Calculated properties

According to PBEsol, Ti4Cr2AlSn (P-4m2) has a mean atomic volume of 15.6 Å^3/atom.
At the r2SCAN+rVV10 level, NdTiTe3 (Pnma) (no spin) shows a mean atomic volume of 27.3 Å^3/atom.
At the r2SCAN level, CrNi2Ir (Pmmn) shows a mean atomic volume of 12.0 Å^3/atom.
At the r2SCAN+U level, Cu4NiO5 (C2/c) shows a mean atomic volume of 9.9 Å^3/atom.
At the r2SCAN+rVV10 level, MoMn3As3 (P2/m) shows a mean atomic volume of 16.5 Å^3/atom.
According to r2SCAN, lead titanate (P2/c) has a mean atomic volume of 17.1 Å^3/atom. Experiment gives PbTiO3 (P4mm) a volume of 12.66 Å³/atom (90 K, diffraction).
At the r2SCAN level, TcAu2Tl5 (P21/m) shows a mean atomic volume of 25.6 Å^3/atom.
At the r2SCAN+rVV10 level, Zn2SeS (Pna21) shows a mean atomic volume of 20.9 Å^3/atom.
According to r2SCAN, Si3BN5 (R-3) has a mean atomic volume of 10.0 Å^3/atom.
At the r2SCAN level, Mn2Rh2Al (I4/mmm) shows a mean atomic volume of 13.8 Å^3/atom.
At the r2SCAN level, AlSiO2N (Cc) shows a mean atomic volume of 8.5 Å^3/atom.
At the r2SCAN+rVV10 level, Sc2Te2Se (C2/m) shows a mean atomic volume of 27.4 Å^3/atom.
According to r2SCAN, Al3Si (C2/m) (no spin) has a mean atomic volume of 17.5 Å^3/atom.
According to r2SCAN+rVV10, InGaSb4 (Cm) has a mean atomic volume of 31.1 Å^3/atom.
At the r2SCAN level, Na2MgMn2P2F2 (I4/mmm) shows a mean atomic volume of 14.8 Å^3/atom.
At the r2SCAN level, BaBiSnF7 (P-1) shows a mean atomic volume of 16.0 Å^3/atom.
At the r2SCAN level, Ba3MoTc2O9 (P63/mmc) shows a mean atomic volume of 13.6 Å^3/atom.
At the r2SCAN level, Mn5Al2Si3 (P4/m) shows a mean atomic volume of 12.6 Å^3/atom.
At the r2SCAN level, TcAg2Zn (P2/m) shows a mean atomic volume of 15.6 Å^3/atom.
According to r2SCAN, Cu2ThO4 (I41/a) has a mean atomic volume of 11.9 Å^3/atom.
According to r2SCAN, Cs4GeSi3 (P-43n) has a mean atomic volume of 39.7 Å^3/atom.
At the r2SCAN+U level, Fe21Ti9O40 (P1) shows a mean atomic volume of 11.2 Å^3/atom.
According to r2SCAN, MgSc2TaS6 (Imma) has a mean atomic volume of 21.5 Å^3/atom.
At the r2SCAN level, BiGaO3 (Pcca) shows a mean atomic volume of 13.9 Å^3/atom.
According to r2SCAN+rVV10, Ag3AuTe2 (I4132) has a mean atomic volume of 23.2 Å^3/atom. When Ag3AuTe2 (I4132) is measured, the volume is 23.37 Å³/atom (diffraction).
According to r2SCAN, MnFePd2 (P4/mmm) has a mean atomic volume of 14.4 Å^3/atom.
According to r2SCAN, VNiB (Cmcm) has a mean atomic volume of 9.5 Å^3/atom.
According to r2SCAN+U, Na2CaMn3Si6O18 (P1) has a mean atomic volume of 11.5 Å^3/atom.
At the r2SCAN+rVV10 level, Cu2Hg2SnO5 (C2/c) shows a mean atomic volume of 13.7 Å^3/atom.
According to r2SCAN+rVV10, TaNb2Te5 (C2/m) has a mean atomic volume of 27.0 Å^3/atom.
According to r2SCAN+rVV10, HfTiSe3 (P21/m) has a mean atomic volume of 21.8 Å^3/atom.
According to r2SCAN, MnZr3N5 (P21/c) has a mean atomic volume of 11.8 Å^3/atom.